Within DFT (PBEsol), NbAg₃Te₂S₂ (Cmm2) is found to have an average volume per atom of 28.3 Å³ per atom. NiCoFe₄Mn₂ (P4mm) was studied in SevenNet-l3i5 (machine-learned potential) (remark: doubtful: it relaxed to a cell whose proportions differ from the given one's by over 8%), where its average volume per atom equals 11.2 Å³ per atom. ZrSr₂O₄ (Pbam) was studied in DFT (PBE), where its average volume per atom equals 15.3 Å³ per atom. Measurements on TiO2 (P42/mnm) find a volume of 10.40 Å³/atom (diffraction). TiO₂(B) (C2/m) was studied in Buckingham (force field), where its average volume per atom equals 11.9 Å³ per atom. In experiments on Al2Pt (Fm-3m), the volume is 17.20 Å³/atom (diffraction). Within PET-MAD-S 1.6 (machine-learned potential), fluorite-type Al₂Pt (Fm-3m) is found to have an average volume per atom of 17.2 Å³ per atom. As measured, SiO2 (C2221) has a volume of 15.08 Å³/atom (diffraction). orthorhombic tridymite (SiO2) (C2221) was studied in DFT (PBE), where its average volume per atom equals 15.7 Å³ per atom. Within PET-MAD-S 1.6 (machine-learned potential), V₄TaHf (R-3m) is found to have an average volume per atom of 15.6 Å³ per atom. Experimentally, CoMo2S4 (C2/m) has a volume of 15.82 Å³/atom (diffraction). Within PET-OMat-S (machine-learned potential), CoMo₂S₄ (C2/m) is found to have an average volume per atom of 15.3 Å³ per atom. Cu3NiZn4 (I4/mmm) was studied in DFT-LDA, where its average volume per atom equals 11.5 Å³ per atom. In experiments on Pr2O2Se (P-3m1), the volume is 19.66 Å³/atom (diffraction). Within DFT (PBEsol), Pr2O2Se (P-3m1) is found to have an average volume per atom of 18.4 Å³ per atom. Within PBE+D3(BJ), Sb₄As₃Br₃ (C2/m) is found to have an average volume per atom of 27.7 Å³ per atom. Mg₄AsBrCl₄ (Amm2) was studied in DFT (r2SCAN), where its average volume per atom equals 25.4 Å³ per atom.